RhNi$_{4}$ [I4/mmm, No. 139], (001) surface, film thickness 8.7 Å / DFT (PBEsol) / work function: 5.0 eV
TiPt$_{3}$ [I4/mmm, No. 139], (100) surface, film thickness 3.9 Å / HSE06 hybrid DFT / work function: 5.0 eV; vs expt.: TiPt3 (Pm-3m): work function 5.02 eV (single crystal, (111) face, ultraviolet photoelectron spectroscopy)
AgIn$_{8}$ [I4/mmm, No. 139], (101) surface, film thickness 8.2 Å / BLYP (remark: doubtful: the cells may differ in a second way, such as a distortion that only some of them made, so their differences needn't come from the stated change) / work function: 3.4 eV
Ag4CuS2 [R-3m], (0001) surface, 7.1 Å film / DFT (PBEsol) / work function: 4.6 eV
Sr2MgIn2 [P4/mbm], (100) surface, 11.9 Å film / r2SCAN+D3(BJ) / work function: 2.6 eV
NbW$_{2}$S$_{3}$Te$_{3}$ [Cm, No. 8], nanosheet, 3-layer slab / HSE06 hybrid DFT (remark: doubtful) / work function: 5.1 eV
BaAg$_{2}$In$_{2}$ [P4/nmm, No. 129], (100) surface, film thickness 4.8 Å / r2SCAN+SOC (remark: doubtful: the cells may differ in a second way, such as a distortion that only some of them made, so their differences needn't come from the stated change) / work function: 3.5 eV
Ta4Ru [I4/m], (110) surface, 5.1 Å film / r2SCAN meta-GGA / work function: 4.1 eV
Sc$_{5}$PtAu$_{4}$ [P4/mmm, No. 123], (101) surface, film thickness 6.6 Å / HSE03 / work function: 3.4 eV
MgPd$_{5}$Ag$_{4}$ [P4/mmm, No. 123], (110) surface, film thickness 8.9 Å / HISS / work function: 4.5 eV
HfCu$_{2}$Al [P6$_{3}$/mmc, No. 194], (10$\bar{1}$0) surface, film thickness 7.2 Å / r2SCAN meta-GGA / work function: 4.0 eV
Zr$_{2}$O [Pnnm, No. 58], (001) surface, film thickness 9.6 Å / DFT (PBEsol) / work function: 3.2 eV
NiZnAs [P4/nmm, No. 129], (001) surface, film thickness 11.0 Å / DFT-LDA / work function: 4.7 eV
Ti$_{4}$SiBi$_{2}$ [I4/mcm, No. 140], (101) surface, film thickness 8.9 Å / DFT (PBEsol) / work function: 3.8 eV
Y$_{2}$Co$_{3}$Ge [P6$_{3}$/mmc, No. 194], (10$\bar{1}$0) surface, film thickness 4.5 Å / HSE06 hybrid DFT (remark: doubtful) / work function: 2.8 eV
La2Pd6Al [P-3m1], (10-10) surface, 9.9 Å film / r2SCAN meta-GGA / work function: 3.2 eV